First-principles data

AgBr (F-43m) | DFT-PBE | birefringence (extraordinary less ordinary index) 0.000
GaAl (R-3m), -3% biaxial strain in the (0001) plane | DFT-PBEsol (remark: doubtful) | mean Fermi velocity 14.36 10⁵ m/s
alpha-Ag3VO4, -2.25% biaxial strain in the (001) plane | DFT (LDA) | theoretical band gap 0.8 eV
Cu6SnMoS8 (Pm) | PBE+U (remark: doubtful: the gap is so narrow that the bands may be inverted) | hole mass (harmonic mean over directions) 0.766 m_e
cubic SnS2 (Fd-3m, cubic) | DFT-PBE | lowest optical phonon at the zone centre (negative if imaginary) 61.76 cm⁻¹
rhombohedral BiSbSTe2 (R3m, rhombohedral), -2% biaxial strain in the (0001) plane | PBE+D3(BJ) | lowest optical phonon at the zone centre (negative if imaginary) 47.78 cm⁻¹
beta-SnSe, -1% uniaxial strain along [100] | rev-vdW-DF2 | volume 27 Å³ per atom [observed: unstrained SnSe (Fm-3m): volume 27.27 Å³/atom (diffraction)]
WTe2, ultrathin sheet, +1.6% uniaxial strain in its plane, at right angles to a shortest lattice vector, other dimensions held | PET-OMat-S (machine-learned potential) | energy relative to the unstrained cell 2.661 meV/atom | uniaxial stress, positive in tension 1.371 N/m
HfZr2S6 (P-3m1), +0.75% shear strain between [1-100] and [11-20] | r2SCAN+D3(BJ) | theoretical smallest direct gap 1.782 eV
hexagonal WMo3S8 (P-6m2, hexagonal) | DFT-PBE | hole mass (harmonic mean over directions) 0.691 m_e
orthorhombic SrBeO2 (Cmcm, orthorhombic) | r2SCAN+D4 | theoretical band gap 4.1 eV
rhombohedral LiInTe2 (R3m, rhombohedral), +1% biaxial strain in the (0001) plane | DFT-PBE | volume 35 Å³ per atom
trigonal AgCo2 (P-3m1, trigonal), on the lattice of RhCo2 | DFT-PBE | density of states within about 0.2 eV of the Fermi level 0.691 states/eV per atom | mean Fermi velocity 4.110 10⁵ m/s | spin polarisation near the Fermi level -56.23 % | largest spin moment on one atom 1.665 μB
trigonal MgZn2Te3 (P3m1, trigonal) | PET-OMAD-S (machine-learned potential) | volume 30 Å³ per atom
trigonal In2GaAs2Sb (P-3m1, trigonal), -2.4% biaxial strain in the (0001) plane | DFT-r2SCAN | mean in-plane stress, positive in tension -2.734 GPa
rhombohedral MgIrAs2 (R3m, rhombohedral), at 3 GPa | DFT-PBE | theoretical band gap 0.0 eV
triclinic HfZrN2 (P-1, triclinic) | PET-MAD-S 1.6 (machine-learned potential) | volume 12 Å³ per atom
orthorhombic Hf3Zr4Ge (Pmm2, orthorhombic) | MACE-MPA-0 (machine-learned potential) | volume 22 Å³ per atom
orthorhombic Na2Bi2S3Se (Imm2, orthorhombic), -3.6% uniaxial strain along [010] | DFT-PBE | lattice constant a 5.758 Å | lattice constant b 5.586 Å | lattice constant c 12.08 Å | density 5.463 g/cm³ | mean distance to the nearest neighbour 2.801 Å | shortest distance from Na to its first shell of neighbours 2.795 Å
tetragonal AlIn2GaAs4 (P-42m, tetragonal) | DFT-r2SCAN | lattice constant a 5.875 Å | lattice constant c 5.912 Å | density 5.095 g/cm³ | mean distance to the nearest neighbour 2.514 Å | shortest distance from Al to its first shell of neighbours 2.477 Å | longest distance from Al to its first shell of neighbours 2.477 Å
cubic ZrOS, +0.75% biaxial strain in the (001) plane | DFT-PBEsol | volume 15 Å³ per atom [observed: unstrained ZrOS (P213): volume 15.40 Å³/atom (diffraction)]
rhombohedral K5F3Cl2 (R-3m, rhombohedral), at 3 GPa | DFT (LDA) | volume 20 Å³ per atom
Pb2MoWO8 (I-4), -2% uniaxial strain along [110] | DFT-PBEsol | energy relative to the unstrained cell 1.813 meV/atom | uniaxial stress, positive in tension -1.879 GPa
ZrNbCN (P4/mmm), +3.6% biaxial strain in the (001) plane | PET-OMat-S (machine-learned potential) | energy relative to the unstrained cell 51.77 meV/atom | mean in-plane stress, positive in tension 17.83 GPa